First-principles data

compound; space group; system; functional; remark; result; expt.
dinickel silicide; Fm-3m, no. 225; keeping the Pd2Si lattice; MACE-MPA-0 (machine-learned potential); -; "shear modulus (VRH average) 32.49 GPa; modulus of elasticity (Hill average) 79.86 GPa; elastic stiffness c11 83.32 GPa; elastic stiffness c12 32.01 GPa; elastic stiffness c44 38.05 GPa"; unstrained Ni2Si (Pnma): Young's modulus = 160.88 GPa
aluminium antimonide; F-43m, no. 216; keeping the GaSb lattice; r2SCAN+D3(BJ); -; "shear modulus (VRH average) 32.86 GPa; modulus of elasticity (Hill average) 84.22 GPa; elastic stiffness c11 94.06 GPa; elastic stiffness c12 49.35 GPa; elastic stiffness c44 42.54 GPa"; "unstrained AlSb (F-43m): shear modulus = 31.9 GPa, Young's modulus = 83 GPa (polycrystal, 298 K); unstrained AlSb (cubic, F-43m): C44 = 40.8 GPa; unstrained AlSb (sphalerite, F-43m): C11 = 89.39 GPa (300 K, ultrasonic wave propagation); unstrained AlSb (zinc blende, F-43m): C12 = 43.41 GPa (300 K)"
wurtzite cadmium(II) selenide; -; -; DFT-PBE; -; "shear modulus (VRH average) 14.59 GPa; modulus of elasticity (Hill average) 39.51 GPa; elastic stiffness c11 65.83 GPa; elastic stiffness c12 37.88 GPa; elastic stiffness c13 31.16 GPa"; shear modulus = 15.3 GPa, Young's modulus = 42 GPa, C11 = 74.1 GPa (hexagonal, single crystal, constant electric field), C12 = 46.1 GPa, C13 = 39.3 GPa (hexagonal, single crystal, constant electric field)
zinc monoxide; F-43m, no. 216; -; PET-MAD-S 1.6 (machine-learned potential); -; "shear modulus (VRH average) 39.08 GPa; modulus of elasticity (Hill average) 107.7 GPa; elastic stiffness c11 170.4 GPa; elastic stiffness c12 135.3 GPa; elastic stiffness c44 66.24 GPa"; ZnO (P63mc): shear modulus = 47 GPa, Young's modulus = 124 GPa (298 K)
SnSi2; Imma, no. 74; -; PET-MAD-S 1.6 (machine-learned potential); -; "shear modulus (VRH average) 37.70 GPa; modulus of elasticity (Hill average) 95.40 GPa"; -
gray elemental selenium; -; -; LAK; -; "shear modulus (VRH average) 8.08 GPa; modulus of elasticity (Hill average) 20.94 GPa; elastic stiffness c11 18.11 GPa; elastic stiffness c12 8.49 GPa; elastic stiffness c13 14.03 GPa"; shear modulus = 9 GPa, Young's modulus = 23.4 GPa (trigonal, isotropic value calculated from elastic data), C11 = 19.8 GPa (at room temperature, on a single crystal), C12 = 7.3 GPa (trigonal, single crystal, 298 K), C13 = 26.2 GPa (hexagonal, single crystal, 300 K)
ZrIr3Si3Ge; Pm, no. 6; -; PET-MAD-S 1.6 (machine-learned potential); -; "shear modulus (VRH average) 72.97 GPa; modulus of elasticity (Hill average) 189.7 GPa; νH 0.300; longitudinal wave velocity of the polycrystalline aggregate 4.843 km/s; shear sound speed (polycrystalline) 2.591 km/s; elastic-constant Debye temperature TD 343.7 K"; -
MgAl2HfO6; P4/mmm, no. 123; -; MACE-MPA-0 (machine-learned potential); -; "shear modulus (VRH average) 118.6 GPa; modulus of elasticity (Hill average) 296.8 GPa; elastic stiffness c11 348.2 GPa; elastic stiffness c12 118.8 GPa; elastic stiffness c13 120.2 GPa; elastic stiffness c33 376.9 GPa"; -
Al4PN3; P-43m; -; DFT-PBE; doubtful; "shear modulus (VRH average) 74.67 GPa; modulus of elasticity (Hill average) 191.9 GPa; elastic stiffness c11 215.7 GPa; elastic stiffness c12 115.6 GPa; elastic stiffness c44 97.66 GPa; νH 0.285"; -
Cd2HgSe3; P3m1, no. 156; -; Stillinger-Weber (force field); -; "shear modulus (VRH average) 26.62 GPa; modulus of elasticity (Hill average) 68.39 GPa; elastic stiffness c11 91.36 GPa; elastic stiffness c12 35.10 GPa; elastic stiffness c13 32.22 GPa; elastic stiffness c33 94.28 GPa"; -
Ge5SnN8; I-4; -; PET-OMat-S (machine-learned potential); -; "shear modulus (VRH average) 81.33 GPa; modulus of elasticity (Hill average) 209.3 GPa; elastic stiffness c11 230.0 GPa; elastic stiffness c12 131.2 GPa; elastic stiffness c13 131.3 GPa; elastic stiffness c33 223.3 GPa"; -
LiBe2SiGe; P4/nmm, no. 129; -; PET-OMAD-S (machine-learned potential); -; "shear modulus (VRH average) 43.60 GPa; modulus of elasticity (Hill average) 109.3 GPa; elastic stiffness c11 126.8 GPa; elastic stiffness c12 53.63 GPa; elastic stiffness c13 29.78 GPa; elastic stiffness c33 189.0 GPa"; -
CoRu3Si8; Pm-3m; -; PET-OMat-S (machine-learned potential); -; "shear modulus (VRH average) 43.72 GPa; modulus of elasticity (Hill average) 119.8 GPa; elastic stiffness c11 194.5 GPa; elastic stiffness c12 132.6 GPa; elastic stiffness c44 55.09 GPa"; -
zirconium disulphide; P-3m1, no. 164; -; PBE+D3(BJ); -; "shear modulus (VRH average) 28.05 GPa; modulus of elasticity (Hill average) 68.14 GPa; elastic stiffness c11 137.3 GPa; elastic stiffness c12 26.81 GPa; elastic stiffness c13 9.12 GPa"; -
Pb2Si6C7Ge; P3m1, no. 156; -; MACE-MPA-0 (machine-learned potential); -; "shear modulus (VRH average) 28.15 GPa; modulus of elasticity (Hill average) 78.04 GPa; elastic stiffness c11 231.5 GPa; elastic stiffness c12 68.44 GPa; elastic stiffness c13 66.14 GPa; elastic stiffness c33 172.0 GPa"; -
ordered InAs0.5Sb0.5; P-4m2, no. 115; -; PET-OMat-S (machine-learned potential); -; "shear modulus (VRH average) 21.08 GPa; modulus of elasticity (Hill average) 54.28 GPa; elastic stiffness c11 76.32 GPa; elastic stiffness c12 19.75 GPa; elastic stiffness c13 33.09 GPa; elastic stiffness c33 59.06 GPa"; -